First-principles data

According to r2SCAN+rVV10, NaGd(SO4)2·H2O (space group P3221) has a mean atomic volume of 11.4 Å^3/atom. In the lab, NaGd(SO4)2·H2O (P3221) shows a volume of 11.64 Å³/atom (296 K, diffraction). According to hybrid DFT (HSE06), RbAuHfTe3 (space group No. 2) has a theoretical direct band gap of 0.85 eV. At the DFT (PBE) level, YNi2 (space group No. 191) shows a K0 of 104 GPa. At the DFT (r2SCAN) level, FeSb (space group No. 62) (no spin) shows a D_calc of 8.89 g/cc, a cohesive energy per atom of 3.22 eV atom⁻¹ and a D(EF) of 1.408 per eV per atom. When FeSb (hexagonal, P63/mmc) is measured, the density is 8.05 g/cm³ (X-ray diffraction). At the r2SCAN+D4 level, Si2I5 (space group No. 2) shows a net magnetic moment μ of 0.00 μB per atom. According to DFT (r2SCAN), Cs5Au3Sn2 (space group No. 81) has a D_calc of 5.11 g/cc, a decomposition energy ΔEd (compound minus competing phases) of 63 meV per atom and a cohesive energy per atom of 2.34 eV atom⁻¹. At the r2SCAN+U+rVV10 level, Mn2Br3Cl (space group P21) shows a net magnetic moment μ of 0.00 μB per atom. According to r2SCAN+U, LiMnFe2O4 (space group No. 2) has a theoretical E_gap of 0.46 eV. According to DFT (PBE), CoH (space group Fm-3m) has a ΔHf of 0.03 eV atom⁻¹. At the DFT (PBE) level, LiNi2Si (space group Fm-3m) shows a net magnetic moment μ of 0.00 μB per atom. According to DFT (r2SCAN), Yb4Rh7As6 (space group Im-3m) has a ΔHf of -1.00 eV atom⁻¹. According to DFT (r2SCAN), Li5NiOF5 (space group No. 123) has a mean atomic volume of 8.3 Å^3/atom.